r2SCAN+rVV10 gives NiAuIn₄ (P4/mmm, #123) a V/N of 21.1 Å^3/atom.

SevenNet-0 (machine-learned potential) predicts that BaTeI (Immm) has a V/N of 45.0 Å^3/atom.

PBEsol predicts that Sr₂AlGeBi (P2₁/m, #11) has a V/N of 31.1 Å^3/atom.

PBEsol gives Cs₂Rb₃CuSb₂ (R3m, #160) a V/N of 39.8 Å^3/atom.

SevenNet-0 (machine-learned potential) predicts that Rb₄ThSe₄ (P1̄, #2) has a V/N of 41.2 Å^3/atom.

r2SCAN gives LiMn₃Pt₄Sn₄ (P4̄3m, #215) a V/N of 19.9 Å^3/atom.

PBEsol predicts that Hg₆S₅Se (Cm, #8) has a V/N of 26.1 Å^3/atom.

PET-OMat-S (machine-learned potential) predicts that Mn₃Co₅Ni₂ (P4/mmm, #123) (remark: not the ground state) has a V/N of 11.1 Å^3/atom.

r2SCAN predicts that ordered In₀.₇₅Ga₀.₂₅SeTe (P1, #1) has a V/N of 30.7 Å^3/atom.

MACE-MPA-0 (machine-learned potential) gives UCrO₄ (P2₁/c, #14) a V/N of 12.9 Å^3/atom. Measurements on UCrO4 (Pbcn) find a volume of 12.09 Å³/atom (diffraction).

r2SCAN gives ZnSiN2 (I-42d) a V/N of 10.2 Å^3/atom.

HSE06 gives wurtzite CdTe a V/N of 35.4 Å^3/atom. Experimentally, CdTe (F-43m) has a volume of 34.01 Å³/atom (diffraction).

PET-OMat-S (machine-learned potential) gives V₂CoNiSi₂ (R3̄m, #166) (remark: doubtful: it relaxed to a cell whose proportions differ from the given one's by over 8%) a V/N of 13.7 Å^3/atom.

SevenNet-0 (machine-learned potential) gives RbCoBiCl₆ (P312, #149) a V/N of 32.1 Å^3/atom.

PET-MAD-S 1.6 (machine-learned potential) predicts that Nb₅Al (Cmmm, #65) has a V/N of 17.7 Å^3/atom.

MACE-MPA-0 (machine-learned potential) predicts that BaLaPd₂Ga₂ (P3̄m1, #164) has a V/N of 25.5 Å^3/atom.

HSE06 gives ScHf2Zn3 (P4/mmm) a V/N of 18.2 Å^3/atom.

PET-MAD-S 1.6 (machine-learned potential) gives PdAu2 (R-3m) a V/N of 16.8 Å^3/atom.

r2SCAN gives Sc₃O (R3̄c, #167) a V/N of 17.8 Å^3/atom.

r2SCAN gives Pb₃Hg₃SeTe₅ (Cm, #8) a V/N of 36.1 Å^3/atom.

TPSS predicts that Ca4GeTe2S3 (C2) has a V/N of 26.6 Å^3/atom.

SevenNet-0+D3(BJ) (machine-learned potential) gives In2GaAlSe6 (C2/c) a V/N of 25.1 Å^3/atom.

PET-OMat-S (machine-learned potential) predicts that ordered ZnS₀.₅Se₀.₅ (Pmc2₁, #26) has a V/N of 21.9 Å^3/atom.

LDA predicts that UBi (Fm-3m) has a V/N of 29.6 Å^3/atom. When it is measured, the volume is 32.22 Å³/atom (diffraction).